Calculated properties

At the PBEsol level, ZrTiHf₂O₈ (Amm2, no. 38) shows a density of 8.097 g cm⁻³, a mean nearest-neighbor separation of 2.009 angstrom, a lattice parameter along the a axis of 3.530 angstrom, a lattice constant b of 7.046 angstrom, a unit cell dimension c of 10.29 angstrom and a Hf–neighbour distance averaged over the 8 closest atoms of 2.211 angstrom.
At the PBEsol level, GaAl₂As₃ (Cc, no. 9) shows a density of 4.220 g cm⁻³, a mean nearest-neighbor separation of 2.456 angstrom, a lattice parameter along the a axis of 6.951 angstrom, a lattice constant b of 12.04 angstrom, a unit cell dimension c of 6.951 angstrom and a ∠(a, c) of the conventional cell of 109.5 degrees.
According to PBEsol, CdBaNa₂Sb₂ (Pmc2₁, no. 26) has a density of 4.910 g cm⁻³, a mean nearest-neighbor separation of 3.123 angstrom, a lattice parameter along the a axis of 4.859 angstrom, a lattice constant b of 9.034 angstrom, a unit cell dimension c of 8.309 angstrom and a Ba–neighbour distance averaged over the 16 closest atoms of 3.807 angstrom.
At the PBEsol level, AlScBaB₂O₇ (R3, no. 146) shows a density of 2.965 g cm⁻³, a mean nearest-neighbor separation of 1.580 angstrom, a lattice parameter along the a axis of 5.114 angstrom, a unit cell dimension c of 25.44 angstrom, an Al–neighbour distance averaged over the 4 closest atoms of 1.755 angstrom and a Sc–neighbour distance averaged over the 4 closest atoms of 1.965 angstrom.
At the PBE level, Ga₂Al₂NAs₃ (C2, no. 5) shows a density of 4.548 g cm⁻³, a mean nearest-neighbor separation of 2.170 angstrom, a lattice parameter along the a axis of 11.98 angstrom, a lattice constant b of 5.428 angstrom, a unit cell dimension c of 5.437 angstrom and a ∠(a, c) of the conventional cell of 116.8 degrees.
At the r²SCAN level, IrSe2 (C2/m) shows a density of 9.911 g cm⁻³, a mean nearest-neighbor separation of 2.467 angstrom, a lattice parameter along the a axis of 18.64 angstrom, a lattice constant b of 3.759 angstrom, a unit cell dimension c of 5.024 angstrom and a ∠(a, c) of the conventional cell of 90.03 degrees.
At the PBEsol level, Cu3Ni (Pm-3m) shows a density of 9.389 g cm⁻³, a mean nearest-neighbor separation of 2.498 angstrom, a lattice parameter along the a axis of 3.533 angstrom, a Ni–neighbour distance averaged over the 12 closest atoms of 2.498 angstrom and a Cu–neighbour distance averaged over the 12 closest atoms of 2.498 angstrom.
At the PBEsol level, HfMn3Fe3Si4Ge2 (P1) (remark: not the ground state) shows a density of 7.869 g cm⁻³, a mean nearest-neighbor separation of 2.416 angstrom, a lattice parameter along the a axis of 4.878 angstrom, a lattice constant b of 4.897 angstrom, a unit cell dimension c of 7.800 angstrom and a Ge–neighbour distance averaged over the 6 closest atoms of 2.497 angstrom.
At the PBEsol level, Ti₂HfZrN₄ (C2/m, no. 12) shows a density of 8.352 g cm⁻³, a mean nearest-neighbor separation of 2.161 angstrom, a lattice parameter along the a axis of 10.21 angstrom, a lattice constant b of 3.102 angstrom, a unit cell dimension c of 5.378 angstrom and a ∠(a, c) of the conventional cell of 100.1 degrees.
According to PBEsol, PbSnMgBr₆ (P312, no. 149) has a density of 4.917 g cm⁻³, a mean nearest-neighbor separation of 2.759 angstrom, a lattice parameter along the a axis of 7.168 angstrom, a unit cell dimension c of 6.297 angstrom, a Sn–neighbour distance averaged over the 6 closest atoms of 2.962 angstrom and a Pb–neighbour distance averaged over the 6 closest atoms of 3.005 angstrom.
According to r²SCAN, PdCuNa₄F₈ (P1̄, no. 2) has a density of 3.920 g cm⁻³, a mean nearest-neighbor separation of 2.031 angstrom, a lattice parameter along the a axis of 3.289 angstrom, a lattice constant b of 5.743 angstrom, a unit cell dimension c of 9.311 angstrom and a Cu–neighbour distance averaged over the 4 closest atoms of 1.915 angstrom.
At the PBE level, Na₃SbSe₂S₂ (Fmm2, no. 42) shows a density of 3.312 g cm⁻³, a mean nearest-neighbor separation of 2.614 angstrom, a lattice parameter along the a axis of 9.941 angstrom, a lattice constant b of 10.89 angstrom, a unit cell dimension c of 7.649 angstrom and an average nearest-neighbor distance for sulfur atoms of 2.363 angstrom.
According to PBE, GaTlAu (Imma, no. 74) has a density of 11.63 g cm⁻³, a mean nearest-neighbor separation of 2.876 angstrom, a lattice parameter along the a axis of 6.025 angstrom, a lattice constant b of 6.401 angstrom, a unit cell dimension c of 6.974 angstrom and a Tl–neighbour distance averaged over the 15 closest atoms of 3.429 angstrom.
In experiments on BaI2 (Pnma), the density is 5.15 g/cm³ (C23) and a = 8.922, b = 5.304, c = 10.695 Å (quoted from Brackett et al., on the paper's own axes). At the LDA level, BaI₂ (Pnma, no. 62) shows a density of 5.617 g cm⁻³, a mean nearest-neighbor separation of 3.417 angstrom, a lattice parameter along the a axis of 8.643 angstrom, a lattice constant b of 5.123 angstrom, a unit cell dimension c of 10.45 angstrom and an I–neighbour distance averaged over the 12 closest atoms of 3.872 angstrom.
According to PBEsol, Mn₈Zr₃Hf (P3m1, no. 156) has a density of 8.999 g cm⁻³, a mean nearest-neighbor separation of 2.549 angstrom, a lattice parameter along the a axis of 4.850 angstrom, a unit cell dimension c of 8.077 angstrom, a Zr–neighbour distance averaged over the 16 closest atoms of 2.893 angstrom and a Hf–neighbour distance averaged over the 16 closest atoms of 2.888 angstrom.
According to PBE, Mg12CdAgIn2 (I4/mmm) has a density of 3.490 g cm⁻³, a mean nearest-neighbor separation of 3.108 angstrom, a lattice parameter along the a axis of 6.288 angstrom, a unit cell dimension c of 17.84 angstrom, an Ag–neighbour distance averaged over the 12 closest atoms of 3.108 angstrom and a Cd–neighbour distance averaged over the 12 closest atoms of 3.135 angstrom.